KHo2CuSe4 (Cmcm): calculated and measured properties

Volume
- expt.: 25.16 Å³/atom (diffraction)
- calculated, r²SCAN+rVV10: 24.76 Å³/atom
- calculated, DFT-r2SCAN: 25.23 Å³/atom